Computed values

## 3R-tungsten disulfide, +1.5% biaxial strain in the (0001) plane
rev-vdW-DF2 results
lowest optical phonon frequency at Γ (imaginary shown as negative): 286.5 cm-1
isotropic average of the lattice thermal conductivity tensor at 300 K: 107.1 W m⁻¹ K⁻¹
κL (⊥ c, 300 K): 158.9 W m⁻¹ K⁻¹
c-axis component of the lattice thermal conductivity tensor at 300 K: 3.424 W m⁻¹ K⁻¹
directionally averaged lattice thermal conductivity at 300 K without isotope scattering: 144.6 W m⁻¹ K⁻¹
experiment: unstrained WS2 (P63/mmc): thermal conductivity = 53 W/(m K) (bilayer), thermal conductivity = 124 W/(m K) (in the basal plane, 295 K), thermal conductivity = 2.9 W/(m K) (along c, 295 K, frequency-domain thermoreflectance)

## Zr2S3Te (P3m1), +0.5% biaxial strain in the (0001) plane
r2SCAN+rVV10 results
lowest optical phonon frequency at Γ (imaginary shown as negative): 26.17 cm-1

## Sc2IrSn (P4/mmm)
PBEsol results
lowest optical phonon frequency at Γ (imaginary shown as negative): 72.74 cm-1
basal-plane ρe-ph at 300 K: 31.53 μΩ·cm
phonon-induced electrical resistivity in the c direction at 300 K: 21.75 μΩ·cm
electron-phonon coupling constant λ: 0.325
300 K electron mean free path: 6.365 nm

## CdSnZn2Te4 (I-4, no. 82), -0.75% uniaxial strain along [001]
HSE06 results
lowest optical phonon frequency at Γ (imaginary shown as negative): 32.15 cm-1

## W2IrPt (Pmmm, no. 47)
PBEsol results
lowest optical phonon frequency at Γ (imaginary shown as negative): 110.3 cm-1
electron-phonon coupling constant λ: 0.558
300 K electron mean free path: 7.338 nm

## LiHfRhGe (F-43m)
PET-OMAD-S (machine-learned potential) results
lowest optical phonon frequency at Γ (imaginary shown as negative): 165.2 cm-1
isotropic average of the lattice thermal conductivity tensor at 300 K: 8.833 W m⁻¹ K⁻¹
directionally averaged lattice thermal conductivity at 300 K without isotope scattering: 9.154 W m⁻¹ K⁻¹

## BaLaPd2P2 (P-3m1, no. 164)
PBEsol results
lowest optical phonon frequency at Γ (imaginary shown as negative): 68.99 cm-1
basal-plane ρe-ph at 300 K: 16.11 μΩ·cm
phonon-induced electrical resistivity in the c direction at 300 K: 621.7 μΩ·cm
electron-phonon coupling constant λ: 0.262
300 K electron mean free path: 11.70 nm

## KIn2Cu3P2 (R-3m, no. 166)
PBEsol results
lowest optical phonon frequency at Γ (imaginary shown as negative): 41.84 cm-1

## Zr2MoAu (Fm-3m, no. 225)
PBEsol results
lowest optical phonon frequency at Γ (imaginary shown as negative): 127.3 cm-1

## Sr2AgZn (P4/mmm, no. 123)
MACE-MPA-0 (machine-learned potential) results
lowest optical phonon frequency at Γ (imaginary shown as negative): 56.45 cm-1

## Y2Ir3Cu (R-3m, no. 166)
MACE-MPA-0 (machine-learned potential) results
lowest optical phonon frequency at Γ (imaginary shown as negative): 72.68 cm-1

## ordered Ga0.25In0.75As (P-3m1, no. 164), +4.5% shear strain between [1-100] and [0001]
CHGNet 0.3.0 (machine-learned potential) results
lowest optical phonon frequency at Γ (imaginary shown as negative): -123.4 cm-1

## ordered YScSe1.5S0.5 (Pm, no. 6), -1% biaxial strain in the (001) plane
PBEsol results
lowest optical phonon frequency at Γ (imaginary shown as negative): 96.61 cm-1

## CsC2O2 (C2/m), +1.2% uniaxial strain along [010]
PBEsol results
lowest optical phonon frequency at Γ (imaginary shown as negative): 50.76 cm-1
mean clamped-ion dielectric constant: 2.769
zero-frequency electronic refractive index (directional average): 1.664

## WB2 (tungsten diboride) (R-3m, no. 166)
PET-OMat-S (machine-learned potential) results
lowest optical phonon frequency at Γ (imaginary shown as negative): 126.7 cm-1

## Ba2MgIn3 (Cm, no. 8), +1.5% biaxial strain in the (001) plane, other dimensions held
SevenNet-l3i5 (machine-learned potential) results
lowest optical phonon frequency at Γ (imaginary shown as negative): 45.16 cm-1